Calculated properties

CsAuSe (space group Cmcm), +0.75% biaxial strain in the (001) plane
functional: PBE0@PBE
calculated smallest direct gap: 3.497 eV

ordered In₀.₅Ga₀.₅S, 2D sheet, on the lattice of InGaSe2
functional: DFT-PBEsol
calculated smallest direct gap: 1.348 eV

ordered SnS₁.₂₅Se₀.₇₅ (space group R3m), +1.6% biaxial strain in the (0001) plane
functional: DFT (LDA)
calculated smallest direct gap: 0.547 eV
expt.: unstrained SnS1.25Se0.75 (alloy, P-3m1): optical gap 1.71 eV (300 K, piezoreflectance)

CdF₂ (space group P4₂/mnm)
functional: DFT-PBEsol
calculated smallest direct gap: 2.739 eV
expt.: CdF2 (Fm-3m): smallest direct gap 8.4 eV

Sr₆N₂BiSb (space group Fm-3m)
functional: PBEsol+D3(BJ)
remark: doubtful: the gap is so narrow that the bands may be crossed or inverted
calculated smallest direct gap: 0.134 eV

BaCO3 (space group Pnma)
functional: HSE06@PBE
calculated smallest direct gap: 6.069 eV

CdSnGe₂O₇ (space group C2), +2% uniaxial strain along [100]
functional: LAK
calculated smallest direct gap: 2.937 eV

In₆P₃As₂Sb (space group P3m1), -0.5% biaxial strain in the (0001) plane
functional: PBE0
calculated smallest direct gap: 0.416 eV

tetragonal BaTiO₃, +1% biaxial strain in the (001) plane, other dimensions held
functional: PBEsol+U
calculated smallest direct gap: 2.284 eV
expt.: unstrained BaTiO3 (P4mm): smallest direct gap 3.05 eV (298 K, optical absorption)

AlB₇N₈ (space group Pmm2)
functional: DFT (LDA)
calculated smallest direct gap: 2.694 eV

B₂PAs (space group P-4m2)
functional: TASK
calculated smallest direct gap: 1.581 eV

Ta₂O₅ (space group Pmmn), +1.5% biaxial strain in the (100) plane, other dimensions held
functional: DFT-PBE
calculated smallest direct gap: 3.090 eV
expt.: unstrained Ta2O5 (Amm2): band gap 4.0 eV (powder, diffuse reflectance)

AlBiFe₂O₆ (space group R3), +1.5% uniaxial strain along [0001]
functional: DFT-HSE06
calculated smallest direct gap: 2.679 eV
largest spin moment on one atom: 4.119 μB

CaTiO₃ (space group P4mm)
functional: HSE06+D3(BJ)-ATM
calculated smallest direct gap: 4.486 eV
expt.: CaTiO3 (orthorhombic perovskite, Pnma): smallest direct gap 3.5 eV (Gamma-Gamma, approximate)

Pb2HfZrO6 (space group P4/mmm)
functional: DFT-r2SCAN
calculated smallest direct gap: 2.908 eV

SnGeSi4 (space group Imm2)
functional: DFT (LDA)
calculated smallest direct gap: 0.219 eV